DFT (r2SCAN) run on Fe6IrGa (R-3m, no. 166) finished: elastic shear modulus = 69.4 GPa, E = 184 GPa, Poisson coefficient = 0.33, ρ_calc = 9.91 g/cm³, bulk modulus (K) = 180 GPa, universal anisotropic index = 3.1
DFT (r2SCAN) run on La2SbO2 (I4/mmm, no. 139) finished: N(E_F) with SOC = 0.17 per eV per atom
DFT (r2SCAN) run on Zr2Ni2Sn (P4/mbm) finished: V/N = 17.1 Å3/atom [experiment: volume 17.05 Å³/atom (diffraction)]
r2SCAN+U run on AgMo2O2(PO4)(P2O7) (P21/c, no. 14) finished: principal component of the electric field gradient at the silver site = 5.99 ×10²¹ V/m², Ag quadrupolar asymmetry parameter η_Q = 0.98
r2SCAN+rVV10 run on Ti2CTe2 (P-3m1) finished: mean Bader basin volume V_Bader of Ti = 9.4 Å³, mean Bader basin volume V_Bader of C = 14.7 Å³, mean Bader basin volume V_Bader of Te = 30.5 Å³
DFT (r2SCAN) run on LaY2Mg9 (R-3m) finished: V/N = 26.1 Å3/atom
DFT (r2SCAN) run on La6Au5Ga (Immm, no. 71) finished: calculated bandgap energy = 0.00 eV
DFT (r2SCAN) run on Zr4Ru7Si6 (Im-3m, no. 229) finished: perceptual lightness L* = 81, a* coordinate in CIELAB color space = -3, b* = 5, C*_ab = 6
DFT (r2SCAN) run on Ca2AuGa3 (Cm) finished: elastic shear modulus = 37.6 GPa, E = 94.2 GPa, Poisson coefficient = 0.25, ρ_calc = 6.37 g/cm³, bulk modulus (K) = 62.4 GPa, universal anisotropic index = 0.28
DFT (r2SCAN) run on YZn10Ga2 (Fmmm, no. 69) finished: σ_abs/V for a small spherical nanoparticle in water at λ = 400–700 nm = 7.0 μm²/μm³, σ_abs/V for a small spherical nanoparticle in water at λ = 700–1350 nm = 2.7 μm²/μm³
DFT (r2SCAN) run on YHf4N6 (Cmcm, no. 63) finished: ε_2 at 3 eV excluding the intraband (Drude) term = 1.0, ε_2 at 5 eV excluding the intraband (Drude) term = 8.1
DFT (r2SCAN) run on Mg3Au3Al2 (P63/mcm, no. 193) finished: Re ε_r at 633 nm wavelength = -19, imaginary permittivity ε″ at 633 nm = 21
r2SCAN+rVV10 run on C14N4Cl4F6 (P-1, no. 2) finished: number of 2p electrons per fluorine atom in filled states = 5.2, centre of gravity of the occupied F 2p states with respect to the top of the valence band = -5.16 eV
DFT (r2SCAN) run on SrLa2SnO6 (R3, no. 146) finished: principal component of the electric field gradient at the strontium site = 5.11 ×10²¹ V/m², Sr quadrupolar asymmetry parameter η_Q = 0.00, Sr quadrupolar coupling constant C_Q (absolute value) = 37.7 MHz, highest NQR transition frequency for Sr = 6.28 MHz, principal component of the electric field gradient at the tin site = 1.25 ×10²¹ V/m², Sn quadrupolar asymmetry parameter η_Q = 0.00
r2SCAN+U run on K2CoSi4O10 (P-1, no. 2) finished: formation energy relative to the convex hull = 0.0 meV/atom, ρ_calc = 2.80 g/cm³
DFT (r2SCAN) run on BaSr4InAl5 (P-6m2, no. 187) finished: Ba local moment = 0.03 μ_B, In local moment = 0.10 μ_B